First-principles data

ordered Hf0.5Zr0.5SSe, 2D sheet, under an in-plane biaxial strain of +0.75% by PBE0@PBE => valence band maximum below the vacuum level 6.79 eV
C6NbTa5 (space group P-3m1) by PET-OMAD-S (machine-learned potential) => C44 203.2 GPa
ordered Ta0.2Nb0.8N (space group Cm), ε_biax = -1.5% in the (001) plane by PET-MAD-S 1.6 (machine-learned potential) => E(ε) − E(0) 9.810 meV atom⁻¹, average of the two in-plane principal stresses (tension taken as positive) -9.659 GPa
LaNbO8TaY (space group P2) by HSEsol => calculated Eg 5.00 eV
rock-salt TiN (space group Fm-3m) by DFT (PBE) => K0 277 GPa; vs experiment: bulk modulus = 292 GPa
V3IrPd2 (space group Pmma) by DFT (PBE) => a-axis length 13.20 Å, unit-cell edge length b 2.725 Å, cell parameter along the c axis 4.715 Å
Co2AgPd2Si5 (space group P4mm) by MACE-MPA-0 (machine-learned potential) (remark: doubtful: it relaxed to a cell whose proportions differ from the given one's by over 8%) => cell volume per atom 13.2 A^3/atom
ordered Sn0.2Si0.8C (space group P3m1) by MACE-MPA-0 (machine-learned potential) => lowest zone-centre optic mode frequency (negative when imaginary) 91.76 cm^-1
Mn3AlC (space group Pm-3m), no spin by rSCAN => mean density of states in a window of roughly ±0.4 eV centred on EF 1.448 states/eV per atom
zinc-blende AlAs (space group F-43m) by CHGNet 0.3.0+D3(BJ) (machine-learned potential) => cell volume per atom 22.5 A^3/atom; vs experiment: volume = 22.67 Å³/atom (diffraction)
Cu6Ir3Pt (space group P-6m2), +2.4% biaxial strain in the (0001) plane by DFT (PBEsol) => cell volume per atom 13.2 A^3/atom
MoS4V (space group P-6m2) by DFT (PBE) (remark: doubtful: it includes the strain energy of another functional's geometry) => formation energy from the elements -0.88 eV/atom
F6HfK2 (space group Fm-3m) by DFT (r2SCAN) => ρ 4.068 g/cm3, mean NN distance 2.208 Å, avg. NN distance at the Hf site (6 neighbors) 1.983 Å; vs experiment: F6HfK2 (C2/c): density = 4.76 g/cm³
NaO6YZr2 (space group Amm2) by r2SCAN+D3(BJ) => cell volume per atom 13.8 A^3/atom
nickeline (AsNi) (space group P6_3/mmc), -3% (0001) biaxial strain, out-of-plane dimension fixed by DFT (PBEsol) => mean density of states in a window of roughly ±0.2 eV centred on EF 0.466 states/eV per atom, E(ε) − E(0) 30.49 meV atom⁻¹, average of the two in-plane principal stresses (tension taken as positive) -12.49 GPa
anatase HfO2 by DFT (PBE) => cell volume per atom 14.1 A^3/atom; vs experiment: HfO2 (P21/c): volume = 11.53 Å³/atom (diffraction)
NZr (space group P6_3/mmc), uniaxially strained by +1% along [0001] by DFT-LDA => lowest zone-centre optic mode frequency (negative when imaginary) 124.6 cm^-1
AlGaInP3 (space group Imm2) by DFT (PBE) => electron effective mass 0.13 mₑ
Mn2GaAl2Ge (space group P4mm), +1.6% biaxial strain in the (001) plane, other dimensions held by DFT (PBE) => mean NN distance 2.583 Å, minimum first-shell distance around Ga 2.583 Å, longest center-to-vertex distance in the Ga coordination polyhedron 2.783 Å
Ge7Si3 (space group R3m) by Tersoff (force field) => Voigt–Reuss–Hill shear modulus 56.99 GPa, Hill Young's modulus EH 138.8 GPa, C11 164.8 GPa, C12 45.16 GPa, C13 36.60 GPa, C33 171.1 GPa
cubic AlLaO3 (space group Pm-3m), uniaxially strained by -1.5% along [110] by WC => electron effective mass 0.54 mₑ
Al6ScInN8 (space group R-3m) by SevenNet-0+D3(BJ) (machine-learned potential) => cell volume per atom 9.1 A^3/atom
dhcp Al (space group P6_3/mmc) by CHGNet 0.3.0 (machine-learned potential) => cell volume per atom 16.6 A^3/atom; vs experiment: Al (Fm-3m): volume = 16.41 Å³/atom (diffraction)
AlGa2N3 (space group Cm) by DFT (PBE) => ρ 5.067 g/cm3, mean NN distance 1.927 Å, a-axis length 5.510 Å, unit-cell edge length b 9.545 Å, cell parameter along the c axis 5.510 Å, interaxial angle β in the conventional cell 109.5 degrees